| Crystal | Space group | Case | Theory | Remark | Result | expt. |
|---|---|---|---|---|---|---|
| GeSi2N4 | I-42d | neutral silicon vacancy, cell size N_atoms = 28 | PBE | - | computed maximum bandgap in the neighbourhood of the Fermi energy 2.315 eV; computed energy of the lowest unoccupied state relative to the highest occupied state 0.000 eV | - |
| Cd2Zn2S3Se | P3m1 | neutral Se vacancy (next to 4 Cd), 48-atom cell, from the pure elements | PBE+D3 | doubtful: it includes the strain energy of another functional's geometry | defect formation energy 1.43 eV | - |
| CoTi | Pm-3m | - | PBEsol | - | electronic DOS in a window of about ±0.2 eV centered on the Fermi energy 1.115 states/eV per atom; average band velocity magnitude at EF 3.264 10⁵ m/s; highest spin magnetic moment among all atomic sites 0.673 μB | - |
| Al2Ge2O7 | C2/c | (001) surface, 13.7 Å film | SevenNet-0 (machine-learned potential) | - | E_surf 1.12 J m⁻² | - |
| ZrSc | P3m1 | neutral antisite zirconium on the scandium sublattice (site 3 of 5), cell size N_atoms = 40 | PBE | - | average outward displacement of the defect's nearest neighbors -0.007 Å; maximum displacement of a host atom from its unrelaxed position 0.021 Å | - |
| Pb2Pd | I4/mcm | (101) surface, slab thickness = 6.8 Å | r2SCAN | - | electronic DOS in a window of about ±0.2 eV centered on the Fermi energy 0.748 states/eV per atom | - |
| AlGaTa2 | Pmmm | (110) surface, slab thickness = 4.6 Å | PBEsol | - | E_surf 1.86 J m⁻² | - |
| theta-Al2O3 | C2/m | (001) surface, slab thickness = 5.5 Å | r2SCAN | - | E_surf 1.16 J m⁻² | Al2O3 (phase not stated): mean surface energy 0.905 J/m² (face) |
| VMnSi2 | P21 | (100) surface, slab thickness = 4.6 Å | PBEsol | - | total magnetic moment per atom 0.00 μB/atom | - |
| SrGeMoO6 | P312 | - | PBE | doubtful | wavenumber of the lowest-lying optical phonon at the Brillouin zone centre (negative if imaginary) -43.60 cm⁻¹ | - |
| fcc Au | - | (110) surface, slab thickness = 13.0 Å | PBE | - | electronic DOS in a window of about ±0.2 eV centered on the Fermi energy 0.291 states/eV per atom | - |
| As4S3Se3 | Cm | - | PBE+D3(BJ) | doubtful | CBM effective mass 0.27 m_e | - |
| WNbS3Te | P3m1 | at a (0001) biaxial strain of +0.8%, indices referred to the ordered structure's axes | rev-vdW-DF2 | doubtful | electronic DOS in a window of about ±0.4 eV centered on the Fermi energy 0.421 states/eV per atom | - |
| Fe3Co2 | R-3m | (0001) surface, 4.1 Å film | EAM (force field) | - | E_surf 2.19 J m⁻² | - |
| Ga2Te2ClI | P2/m | - | PET-MAD-S 1.6+D3(BJ) (machine-learned potential) | - | K0 19 GPa | - |
| HfGeZrTiO8 | Pm | substitutional nitrogen on the oxygen site (next to 1 Hf and 2 Ti), 12.5% N doping | HSE06 | doubtful | computed maximum bandgap in the neighbourhood of the Fermi energy 2.219 eV | - |
| TlMo3Se3 | P63/m | - | PBEsol | - | a-axis length 8.877 Å; c-axis length 4.471 Å | a = 8.94, c = 4.5 Å (Tl2Mo6Se6 type, X-ray diffraction) |
| MoSSe | P63mc | 2D sheet, 5-layer-thick film | PBE+D3(BJ) | - | computed Eg 0.00 eV | MoSSe (Janus 1H monolayer, P3m1): optical gap 1.75 eV (monolayer, 77 K, photoluminescence) |
| ScGe2SbTe5 | P3m1 | substitutional titanium on the scandium site, site fraction 1/4 | rev-vdW-DF2 | - | a-axis length 4.196 Å; c-axis length 17.05 Å; average distance from the dopant site to its 6 nearest neighbors 2.868 Å; lattice volume change on a per-atom basis -0.927 % | - |
| HgMgSe2 | R3m | (11-20) surface, slab thickness = 8.6 Å | HSE06@PBE | - | computed smallest valence-to-conduction band gap at the same k-point 2.173 eV | - |
| CuTiSb | P63/mmc | - | PBEsol | - | electronic DOS in a window of about ±0.2 eV centered on the Fermi energy 1.157 states/eV per atom | - |
| wurtzite ZnSe | P63mc | (10-10) surface, 3.5 Å film | PBE | doubtful: it includes the strain energy of another functional's geometry | E_surf 0.29 J m⁻² | ZnSe (F-43m): surface energy 0.6 J/m² ((110) face, fracture energy, fracture experiments) |
| LuY2LaO6 | P3m1 | substitutional hafnium on the yttrium site (4-fold site), site fraction 1/6 | r2SCAN0 | - | computed energy of the lowest unoccupied state relative to the highest occupied state 0.000 eV | - |
| La2YLuO6 | Cm | - | MACE-MPA-0 (machine-learned potential) | - | wavenumber of the lowest-lying optical phonon at the Brillouin zone centre (negative if imaginary) 64.75 cm⁻¹ | - |
| beta-Si3N4 | P63/m | (0001) surface, slab thickness = 7.3 Å | SCAN | - | computed Eg 2.16 eV | bulk Si3N4 (amorphous): band gap 5.0 eV (298 K) |
| t-HfO2 | - | - | PET-OMAD-S (machine-learned potential) | - | volume per atom 10.9 Å³/atom | HfO2 (P21/c): volume 11.53 Å³/atom (diffraction) |
| KCu4S3 | P4/mmm | Br substituting for S (8-fold site), 1 in 12 | PBE | doubtful: it includes the strain energy of another functional's geometry | substitution energy -0.09 eV | - |
| beta-Ge3N4 | P63/m | substitutional carbon on the nitrogen site (site 1 of 2), site fraction 1/16 | PBEsol | - | a-axis length 8.064 Å; c-axis length 3.098 Å; average distance from the dopant site to its 3 nearest neighbors 1.889 Å; lattice volume change on a per-atom basis 1.079 % | - |
| Ni3PtGe2Si2 | Pm | - | PBE | - | electronic DOS in a window of about ±0.4 eV centered on the Fermi energy 0.331 states/eV per atom | - |
| Zr2NiCoO6 | R3 | - | LDA | - | highest spin magnetic moment among all atomic sites 2.533 μB | - |
| Al4AsSb3 | P-43m | - | PBE+D3(BJ) | - | maximum phonon frequency at Γ (simulation cell) 353.6 cm⁻¹; Poisson's ratio (Hill) 0.271; Vickers hardness (empirical model) 4.751 GPa; polycrystalline longitudinal sound velocity 4.920 km s⁻¹; shear sound speed (polycrystalline) 2.756 km s⁻¹; θD^el 302.7 K | - |
| Ge3Si3N8 | P-6 | - | PBE | - | computed maximum bandgap in the neighbourhood of the Fermi energy 3.272 eV; computed energy of the lowest unoccupied state relative to the highest occupied state 3.272 eV | - |